At the r2SCAN meta-GGA level, Au$_{2}$Li (No. 63) shows a V/N of 16.1 Å³ per atom.
At the r2SCAN+U+rVV10 level, HfTaMoO6 (P42nm) shows a V/N of 12.1 Å³ per atom.
At the r2SCAN+rVV10 level, Hf$_{2}$Sc$_{5}$CsTe$_{12}$ (No. 147) shows a V/N of 35.1 Å³ per atom.
According to r2SCAN meta-GGA, PtV$_{8}$Si$_{7}$As$_{8}$ (No. 115) has a V/N of 14.5 Å³ per atom.
According to r2SCAN meta-GGA, YWC2 (Pnma) has a V/N of 13.0 Å³ per atom.
According to r2SCAN+rVV10, ScSiS3 (R-3) has a V/N of 21.1 Å³ per atom.
At the r2SCAN meta-GGA level, Cu$_{11}$As (No. 123) shows a V/N of 11.9 Å³ per atom.
According to r2SCAN meta-GGA, UNdO$_{4}$ (No. 141) has a V/N of 13.4 Å³ per atom.
At the r2SCAN meta-GGA level, AuRh$_{2}$La$_{2}$ (No. 65) shows a V/N of 23.2 Å³ per atom.
At the HSE06 hybrid DFT level, Cd$_{4}$TeSe$_{3}$ (No. 121) shows a V/N of 30.4 Å³ per atom.
At the SCAN level, RhCr$_{2}$O$_{6}$ (No. 65) shows a V/N of 9.7 Å³ per atom.
At the r2SCAN meta-GGA level, GaZrRu$_{2}$ (No. 123) shows a V/N of 15.3 Å³ per atom.
At the r2SCAN meta-GGA level, Rh$_{3}$CaSi$_{2}$ (No. 74) shows a V/N of 15.9 Å³ per atom.
According to r2SCAN meta-GGA, Ru$_{2}$V$_{2}$Ti (No. 139) has a V/N of 13.7 Å³ per atom.
According to r2SCAN+U, Mg5Ni2O8 (Immm) has a V/N of 9.6 Å³ per atom.
At the r2SCAN+U level, PbMo$_{3}$O$_{14}$P$_{2}$ (No. 11) shows a V/N of 13.3 Å³ per atom.
In experiments on TaKO3 (Pm-3m), the volume is 12.69 Å³/atom (298 K, diffraction). According to r2SCAN+rVV10, perovskite TaKO$_{3}$ has a V/N of 12.6 Å³ per atom.
At the r2SCAN meta-GGA level, Al$_{16}$In$_{15}$MoSb$_{32}$ (No. 111) shows a V/N of 32.0 Å³ per atom.
At the r2SCANh level, Ge6Si6AsS26 (P1) shows a V/N of 23.4 Å³ per atom.
According to r2SCAN meta-GGA, Al$_{3}$Ni (No. 12) has a V/N of 14.6 Å³ per atom.
According to r2SCAN+rVV10, PaO(OH)$_{3}$·2H$_{2}$O (No. 8) (treated as non-magnetic) has a V/N of 8.3 Å³ per atom.
According to r2SCAN+rVV10, TaErHoB$_{6}$ (No. 187) has a V/N of 10.6 Å³ per atom.
According to DFT-LDA, PtIrCo$_{2}$Cr$_{4}$ (No. 59) has a V/N of 11.4 Å³ per atom.
At the HSE06 hybrid DFT level, HfPd$_{2}$Ba$_{4}$O$_{8}$ (No. 119) shows a V/N of 16.3 Å³ per atom.
At the r2SCAN+U level, TaCu$_{7}$LaBa$_{16}$Te$_{7}$O$_{48}$ (No. 65) shows a V/N of 14.0 Å³ per atom.
At the r2SCAN meta-GGA level, BeZnSiO$_{4}$ (No. 148) shows a V/N of 10.4 Å³ per atom.
According to r2SCAN meta-GGA, La$_{9}$NaK$_{10}$H$_{2}$O$_{18}$ (No. 12) has a V/N of 18.6 Å³ per atom.
At the r2SCAN meta-GGA level, Sn$_{2}$Cu$_{2}$Ir$_{3}$Hf$_{3}$Sc$_{2}$Sb$_{3}$ (No. 44) shows a V/N of 20.5 Å³ per atom.
At the r2SCAN meta-GGA level, Al$_{2}$Mg$_{2}$Ba$_{2}$Li$_{2}$GeSiN$_{8}$ (No. 5) shows a V/N of 12.6 Å³ per atom.
When PbO2 (P42/mnm) is measured, the volume is 13.87 Å³/atom (diffraction). According to r2SCAN+rVV10, PbO$_{2}$ (No. 164) has a V/N of 14.3 Å³ per atom.
According to r2SCAN meta-GGA, Ti$_{3}$LiO$_{4}$ (No. 12) has a V/N of 9.1 Å³ per atom.
At the r2SCAN meta-GGA level, Ni$_{17}$Ti$_{6}$Ge$_{4}$Si$_{3}$ (No. 42) shows a V/N of 12.0 Å³ per atom.